Simulation summary

compound	space group	case	functional	remark	result	experiment
CNNb2	#123	-	PET-OMAD-S (machine-learned potential)	-	volume per atom 10.7 Å³ per atom	-
GeO7SiY2	#6	biaxially strained by +2% in the (001) plane	PBE	-	a-axis length 5.314 Å; unit cell dimension b 8.321 Å; cell length c 7.410 Å; D_calc 4.202 g cm⁻³; nearest-neighbor distance averaged over all atoms 1.788 Å; minimum first-shell distance around Y 2.199 Å	-
Ca2F6Sr	#139	biaxially strained by +2% in the (001) plane	PBE	-	effective mass of electrons 0.55 m0	-
Na3V6N11	P4bm	at 5 GPa	PBEsol	-	a-axis length 10.35 Å; cell length c 4.688 Å; D_calc 3.499 g cm⁻³; nearest-neighbor distance averaged over all atoms 1.891 Å; minimum first-shell distance around Na 2.561 Å; longest Na bond length in the first coordination shell 3.246 Å	-
Co2NiRu	#187	-	PBEsol	-	ΔE_f 0.12 eV/atom	-
BiSb	F-43m	-	LDA	-	ΔE_f 0.34 eV/atom	-
bcc Fe	Im-3m	-	AM05	-	net spin moment 2.16 μ_B/atom	saturation moment per atom = 2.2 μB (bcc)
ordered W0.5Mo0.5Si2	#12	-	LDA	-	calculated energy band gap 0.00 eV	-
CoNi3Si4	Pm	+4.5% biaxial strain in the (010) plane, other dimensions held	PBEsol	-	mean density of states in a window of roughly ±0.2 eV centred on E_F 0.323 states/eV per atom; total energy per atom referenced to zero strain 53.78 meV per atom; ⟨σ_∥⟩ (tension positive) 14.72 GPa	-
Ag3Ni	#221	-	r2SCAN+rVV10	-	calculated energy band gap 0.00 eV	-
BaIO2P	#63	-	PBEsol	without LO-TO splitting	ω_max(Γ) 679 cm^-1	-
Pb2SSe	R-3m	-	revPBE	-	ΔE_f -0.65 eV/atom	-
ordered In0.5Al0.5Sb	#115	biaxially strained by +1.5% in the (001) plane	PET-OMat-S (machine-learned potential)	-	total energy per atom referenced to zero strain 2.782 meV per atom; ⟨σ_∥⟩ (tension positive) 0.885 GPa	-
BaCo2Ge2O8	P1	-	PBE+U	-	net spin moment 0.61 μ_B/atom	-
Ge2Sb2Se2Te3	Cm	+1.5% uniaxial strain along [100]	HSE06	-	calculated E_g^dir 0.264 eV	-
CHf2N	#59	-	PBE	-	longest N bond length in the first coordination shell 2.343 Å	-
rosiaite-type O6Sb2Sr	-	biaxially strained by -1.2% in the (0001) plane	PBE0@PBE	-	calculated E_g^dir 5.654 eV	-
reidite (ZrSiO4)	I41/a	-0.5% biaxial strain in the (001) plane	PBE	-	a-axis length 4.748 Å; cell length c 10.67 Å; D_calc 5.061 g cm⁻³; nearest-neighbor distance averaged over all atoms 1.744 Å; minimum first-shell distance around O 1.663 Å; longest O bond length in the first coordination shell 1.663 Å	unstrained ZrSiO4 (scheelite type, I41/a): density = 5.19 g/cm³; unstrained ZrSiO4 (scheelite, I41/a): a = 4.712 Å
CdHfO3	R3c	-	B3LYP	-	calculated energy band gap 4.53 eV	-
Ce2GaSb4As	I4mm	-	r2SCAN	-	a-axis length 4.430 Å; cell length c 20.16 Å; D_calc 7.652 g cm⁻³; nearest-neighbor distance averaged over all atoms 3.129 Å; minimum first-shell distance around As 3.133 Å; longest As bond length in the first coordination shell 3.504 Å	-
AgCaLiS2	#119	-	PET-OMat-S (machine-learned potential)	-	volume per atom 23.1 Å³ per atom	-
CCrNTi	#8	+1.2% shear deformation between [001] and [010]	PBE	-	net spin moment 0.00 μ_B/atom	-
AlGa2S6Sc	#8	at a pressure of 3 GPa	PBE	doubtful	hole conductivity effective mass (directional harmonic mean) 0.844 m0	-
ordered Mg0.5Cd0.25Zn0.25O	#6	-	PBE	-	a-axis length 5.390 Å; unit cell dimension b 3.361 Å; cell length c 5.892 Å; D_calc 4.519 g cm⁻³; nearest-neighbor distance averaged over all atoms 2.011 Å; conventional unit-cell parameter β 90.40 deg	-